Simulation summary

Task: estimate the optB88-vdW result for K2ZnSiH8 (space group P3m1).
Answer: CBM effective mass 0.85 m₀

Q: What does PBEsol give for C6 Mo1 Ta5 (space group C2/m, no. 12) (at a pressure of 20 GPa)?
A: The unit cell dimension a is 15.98 Å, the lattice parameter b is 3.078 Å, the cell parameter along the c axis is 5.325 Å, the ρ_calc is 14.42 g/cm^3, the mean nearest-neighbour distance is 2.169 Å and the shortest bond length from Mo to its first coordination sphere is 2.169 Å.

Q: What does PBEsol give for Ga1 In1 Lu2 O6 (space group P-6m2, no. 187)?
A: The average volume per atom is 13 Å³/atom.

Q: What does MACE-MPA-0 (machine-learned potential) give for Au1 Cu2 Ti1 (space group P4/mmm, no. 123)?
A: The average volume per atom is 15 Å³/atom.

Q: What does rigid-ion Morse (force field) give for anatase-type ZrO₂ (-0.75% uniaxial deformation along [001])?
A: The average volume per atom is 14 Å³/atom.
Experiment gives unstrained ZrO2 (P21/c) a volume of 11.73 Å³/atom (298 K, diffraction).

Q: What does LDA give for ordered AlP₀.₅As₀.₅ (space group R3m, no. 160)?
A: The c33 is 159.6 GPa and the c44 is 38.81 GPa.

Q: What does PBEsol give for an isolated sheet of S1 Se1 Zr1?
A: The computed smallest valence-to-conduction band gap at the same k-point is 1.185 eV.

Task: estimate the MACE-MPA-0 (machine-learned potential) result for Al2 N1 P1 (space group P3m1, no. 156).
Answer: average volume per atom 15 Å³/atom

Q: What does r2SCAN+D4 give for Ac1 I3 (space group P6₃/m, no. 176)?
A: The lowest q = 0 optical phonon frequency ν_opt (minus sign if imaginary) is 52.17 cm-1, the one-third of the trace of the high-frequency dielectric tensor is 4.567, the orientationally averaged refractive index in the long-wavelength limit is 2.137 and the ne − no is 0.079.

Task: estimate the PBE result for O6 Pb2 Sn1 Zr1 (space group Amm2, no. 38).
Answer: hole effective mass (harmonic mean over directions) 0.611 m₀

Task: estimate the SevenNet-0 (machine-learned potential) result for Pt.
Answer: average volume per atom 16 Å³/atom
As measured, it has a volume of 15.09 Å³/atom (diffraction).

Task: estimate the PET-OMAD-S (machine-learned potential) result for S5 V2 (space group I4/mmm, no. 139).
Answer: average volume per atom 28 Å³/atom

Task: estimate the HSE06 result for MgGeN2 (space group P3m1).
Answer: computed band gap 1.2 eV
Experiment gives MgGeN2 (Pna21) a band gap of 4.28 eV (film, optical transmittance).

Task: estimate the PBE result for Cd2 Cs1 F6 Rb1 (space group Fm-3m, no. 225) (remark: doubtful).
Answer: hole effective mass (harmonic mean over directions) 1.015 m₀

Task: estimate the CHGNet 0.3.0 (machine-learned potential) result for spinel CdY₂Se₄ (shear strain of +0.75% between the [110] and [001] directions).
Answer: strain energy 0.050 meV/atom and shearing stress (τ) 0.068 GPa

Task: estimate the rev-vdW-DF2 result for ordered Ge₀.₅Si₁.₅C₃ (space group R3m, no. 160).
Answer: formation energy from the elements 0.7 eV per atom

Q: What does rigid-ion Morse (force field) give for MgZnO2 (space group P4/mmm) (-1.5% biaxial strain in the (100) plane)?
A: The strain energy is 4.860 meV/atom and the direction-averaged in-plane stress σip (positive for tension) is -5.704 GPa.

Q: What does MS2 give for an isolated sheet of H2 Ni1 O2?
A: The magnetic moment per atom is 0.4 Bohr magnetons per atom.

Q: What does LDA give for 3C-GeC ((001) in-plane biaxial strain of +1%)?
A: The one-third of the trace of the high-frequency dielectric tensor is 7.997, the orientationally averaged refractive index in the long-wavelength limit is 2.828 and the ne − no is -0.027.

Task: estimate the PET-OMat-S (machine-learned potential) result for Ag.
Answer: average volume per atom 18 Å³/atom
As measured, it has a volume of 16.87 Å³/atom (diffraction).

Task: estimate the PBE result for ordered Sc₀.₂₅In₀.₇₅N (space group P3m1, no. 156).
Answer: formation energy from the elements -0.5 eV per atom

Task: estimate the PET-MAD-S 1.6 (machine-learned potential) result for Ra2SrP2O8 (space group R-3m).
Answer: c44 26.65 GPa, Hill-averaged Poisson ratio 0.353, speed of sound (longitudinal, polycrystalline) 4.048 km/s, isotropic aggregate VS 1.932 km/s and elastic-constant Debye temperature TD 261.1 K

Task: estimate the PET-MAD-S 1.6 (machine-learned potential) result for WTeO6 (space group P4cc).
Answer: average volume per atom 13 Å³/atom

Q: What does rev-vdW-DF2 give for ordered SnS₁.₅Se₀.₅ (space group P3m1, no. 156) (at a pressure of 4 GPa)?
A: The average volume per atom is 22 Å³/atom.

Task: estimate the r2SCAN result for C7Si5 (space group Cm).
Answer: mean distance d_avg of the 4 nearest atoms from the C site 1.772 Å

Q: What does SevenNet-l3i5 (machine-learned potential) give for Ba4 Nb1 S8 Sb1 (space group C2/m, no. 12)?
A: The Hill shear modulus is 17.53 GPa and the VRH Young's modulus is 46.06 GPa.

Task: estimate the PBE result for Mo1 O9 Te2 (space group P4/mmm, no. 123).
Answer: mean density of states in a window of roughly ±0.4 eV centred on EF 0.184 states/eV per atom

Q: What does PET-MAD-S 1.6+D3(BJ) (machine-learned potential) give for Ge1 Hg1 Se2 (space group Pmn2₁, no. 31) (ε_biax = +2.4% in the (001) plane, all other strains zero) (remark: doubtful: it relaxed to a cell whose proportions differ from the given one's by over 8%)?
A: The strain energy is 5.540 meV/atom and the direction-averaged in-plane stress σip (positive for tension) is 1.400 GPa.

Q: What does PBEsol give for Au1 Cu1 Pd1 Sn1 (space group P3m1, no. 156)?
A: The unit cell dimension a is 4.063 Å, the cell parameter along the c axis is 5.101 Å, the ρ_calc is 11.05 g/cm^3 and the mean nearest-neighbour distance is 2.530 Å.

Task: estimate the r2SCAN result for ScAlN2 (space group P3m1) (remark: without LO-TO splitting).
Answer: highest optical phonon frequency at Γ 771 cm-1

Q: What does PBE give for cubic perovskite BaMoO3 (space group Pm-3m) (at 10 GPa)?
A: The lowest q = 0 optical phonon frequency ν_opt (minus sign if imaginary) is 148.1 cm-1.

Task: estimate the PBEsol result for Ni8Ge3Si5 (space group Cm).
Answer: mean density of states in a window of roughly ±0.4 eV centred on EF 0.286 states/eV per atom